DFT results

r2SCAN+rVV10 run on orthorhombic PdPS (Pbcn, No. 60) finished: compression modulus = 71 GPa
r²SCAN run on triclinic Lu17Al6MoO36(1-10) surface (P1, No. 1) (remark: may be polar) finished: γ_surf = 1.6 J m-2
HSE run on β-Er2Si2O7 finished: ρ_calc = 5.95 g/cm^3, E_compound − E_competing phases = -22 meV/atom [observed: density 5.81 g/cm³ (type C (monoclinic), powder, X-ray density)]
r²SCAN run on NiGa2 (Fm-3m) finished: cell volume per atom = 15 Å^3/atom
r²SCAN run on triclinic La27RhPt17(110) surface (P1, No. 1) finished: γ_surf = 0.8 J m-2
r²SCAN run on monoclinic SrCa3Sn4O12(10-1) surface (Pm, No. 6) finished: γ_surf = 1.4 J m-2
DD-r2SCANH with spin-orbit coupling run on orthorhombic La3AlSe6 (Cmc21, No. 36) finished: Eg^dir − Eg (DD-r2SCANH) = 0.00 eV
r²SCAN run on hexagonal Nb2Mn3Al(10-10) surface (P63/mmc, No. 194) finished: γ_surf = 2.3 J m-2
r²SCAN run on orthorhombic Ti3FeAs2 (Pmc21, No. 26) finished: ρ_calc = 6.42 g/cm^3, E_compound − E_competing phases = 38 meV/atom, atomization energy per atom = 4.89 eV/atom, DOS(EF) = 0.49 per eV per atom
DD-r2SCANH run on Na2Ti3O7 (P21/m) finished: Eg^dir − Eg (DD-r2SCANH) = 0.03 eV
r²SCAN run on monoclinic PuSb3(110) surface (C2/m, No. 12) finished: workfunction = 4.4 eV
HSEsol run on monoclinic ScIn31Te32S16 (Cm, No. 8) finished: cell volume per atom = 32 Å^3/atom
r2SCAN+rVV10 run on tetragonal LaBiSe (P4/nmm, No. 129), neutral V_Se, under selenium-rich conditions finished: defect formation energy = 4.1 eV
r2SCAN+rVV10 run on monoclinic ordered Hg0.5Cd0.5O(11-1) surface (C2/m, No. 12) finished: E_vac − E_CBM (semilocal DFT) = 4.28 eV, VBM depth below vacuum (semi-local functional) = 5.39 eV
r²SCAN run on orthorhombic ZrNiGe2 (Pbam, No. 55) finished: ρ_calc = 7.88 g/cm^3, E_compound − E_competing phases = 57 meV/atom, atomization energy per atom = 5.11 eV/atom, DOS(EF) = 0.47 per eV per atom
r²SCAN run on tetragonal W2Si(112) surface (I4/mcm, No. 140) finished: workfunction = 4.3 eV
G0W0@r2SCAN, with spin-orbit coupling where it matters, averaged at 300 K, over all directions run on wurtzite BeO, start: r²SCAN, carriers: holes finished: average effective mass of holes in one-shot GW = 1.56 m₀
r²SCAN run on Pd5B2 (C2/c), face: (1 0 0) finished: proportion of the equilibrium crystal habit covered by {100} faces = 4 %
r²SCAN run on hexagonal CaPd3Cu2 (P6/mmm, No. 191) finished: magnetization M = 0.0 μB/atom
HSE06, as a correction to r2SCAN+rVV10 run on rhombohedral CdSnF6(01-12) surface (R-3, No. 148) finished: HSE06 depth of the valence band maximum below the vacuum level = 11.63 eV, HSE06 electron affinity of the most stable surface = 5.36 eV
r2SCAN+U+rVV10 run on orthorhombic Sr2Mn2O5 (Pbam, No. 55) finished: E_f = -2.6 eV/atom
DFT-LDA run on tetragonal Ni3Pt4Ga (I4/mmm, No. 139) finished: E_f = -0.3 eV/atom
r2SCAN+rVV10 run on LaGaOSe2 (Pca21), (010) surface finished: E_vac − E_CBM (semilocal DFT) = 4.96 eV, VBM depth below vacuum (semi-local functional) = 6.89 eV
r²SCAN run on chalcopyrite CuInTe2 finished: cell volume per atom = 30 Å^3/atom [observed: volume 29.33 Å³/atom (diffraction)]
r²SCAN run on monoclinic Ir3Si5 (P21/c, No. 14), neutral V_Ir finished: total magnetic moment change ΔM upon vacancy formation = 0.00 Bohr magnetons
r2SCAN+rVV10 run on Na2AgSb (Cmcm) finished: magnetization M = 0.0 μB/atom
r²SCAN run on tetragonal NaLi2PS4 (I-42m, No. 121) finished: calculated lowest direct bandgap = 2.85 eV
derived from HSE06, and from the study of doping limits (r2SCAN+rVV10, against HSE06's band edges) run on tetragonal RbYS4 (P4/nbm, No. 125) finished: energy span from the hole-doping limit to the electron-doping limit = 2.10 eV
r²SCAN run on hexagonal Nb2Co3Ge(10-11) surface (P63/mmc, No. 194) finished: workfunction = 4.0 eV
r2SCAN+rVV10 run on trigonal BiSiTe3 (P-31m, No. 162) finished: compression modulus = 23 GPa
r²SCAN run on perovskite LaPdO3 finished: E_f = -2.1 eV/atom
r²SCAN run on monoclinic Cu2ZrSeS2 (C2/m, No. 12) finished: cell volume per atom = 20 Å^3/atom